[rVV10] KEuPSe₄ (P2₁/m, no. 11): a-axis lattice constant = 6.900 Å, lattice parameter b = 6.944 Å, unit-cell parameter c = 8.967 Å, lattice parameter β = 107.79 deg; vs experimental value: a = 6.847, b = 6.952, c = 9.044 Å (crystal structure refinement, on the paper's own axes)
[HSEsol] 2H-MoSe2 (P63/mmc): elastic constant C33 = 22.6 GPa, elastic constant C44 = 11.8 GPa, elastic constant C66 = 77.3 GPa; vs experimental value: C33 54.9 GPa (femtosecond pump-probe), C44 17.75 GPa (Raman spectroscopy), C66 71 GPa (single crystal, micro-Brillouin light scattering)
[revTPSS] C14 Laves phase NbFe2 (P63/mmc): total magnetic moment per atom = 0.35 μB/atom
[LAK] Tl4Nb2S11 (P-1): a-axis lattice constant = 8.128 Å, lattice parameter b = 9.124 Å, unit-cell parameter c = 13.686 Å, angle between the b and c axes = 71.92 deg, lattice parameter β = 88.70 deg, interaxial angle gamma = 85.74 deg
[HSE06] pyrite-type nickel diselenide (Pa3̄, no. 205): mean atomic volume = 18.8 A^3/atom; vs experimental value: volume 17.67 Å³/atom (diffraction)
[vdW-DF2] Ni3V2O8 (Cmce): bulk elastic modulus = 118 GPa; vs experimental value: bulk modulus 143 GPa (powder, high-pressure X-ray diffraction to 7.6 GPa)
[an optimally tuned hybrid] protonated trititanate (C2/m, no. 12), on the r2SCAN+rVV10 structure: theoretical electronic band gap = 5.68 eV; vs experimental value: Ti3O5(OH)2 (layered trititanate, C2/m): band gap 3.65 eV (nanostructure, UV-vis diffuse reflectance)
[RPBE] gallium bromide (P2₁/c, no. 14) (remark: it relaxed far from the starting structure): mean atomic volume = 56.1 A^3/atom; vs experimental value: volume 32.76 Å³/atom (diffraction)
[B3LYP] zirconium(IV) oxide (P4₂/nmc, no. 137): theoretical electronic band gap = 6.00 eV; vs experimental value: band gap 5.8 eV (tetragonal)
[r²SCANh] szomolnokite (FeSO4·H2O) (C2/c): formation enthalpy = -1.43 eV/atom; vs experimental value: formation enthalpy -1243 kJ/mol for FeH2SO5, or -1.432 eV/atom (298.15 K, compiled experimental value)
[revPBE+D3] beta-GaS (P63/mmc): aggregate shear modulus = 25.9 GPa, polycrystalline elastic modulus E = 64.3 GPa, effective isotropic Poisson ratio = 0.241, elastic constant C11 = 114 GPa, elastic constant C12 = 29.7 GPa, elastic constant C13 = 13.2 GPa; vs experimental value: C11 122 GPa (Brillouin scattering by Polian et al.), C12 33 GPa, C13 15 GPa (β, single crystal, Brillouin scattering)
[HSEsol] diamond-cubic Ge (Fd-3m): ωTO(Γ) = 307 cm-1, LO phonon frequency at Γ = 307 cm-1; vs experimental value: zone-centre TO phonon 300 cm⁻¹ (300 K, Raman), zone-centre LO phonon 9.02 THz (diamond)
[r²SCAN with independent particles and G0W0's gap, where absorption reaches 1 per μm] c-diindium trioxide, on the r2SCAN structure: theoretical optical gap E_opt = 3.61 eV; vs experimental value: band gap 2.7 eV (300 K, indirect)
[PBE+D3] SbF3 (Ama2): a-axis lattice constant = 7.154 Å, lattice parameter b = 7.458 Å, unit-cell parameter c = 4.978 Å; vs experimental value: a = 7.26, b = 7.46, c = 4.95 Å (diffraction, on the paper's own axes)
[an optimally tuned hybrid] Tm2ZnS4 (Pnma), on the r2SCAN structure (remark: 4f levels left out): theoretical electronic band gap = 4.03 eV; vs experimental value: band gap 3.6 eV (olivine type)
[HSE06] orthorhombic silicon(IV) selenide (Ibam, no. 72): formation enthalpy = -0.54 eV/atom; vs experimental value: formation enthalpy -180 kJ/mol (298 K, thermochemical tables)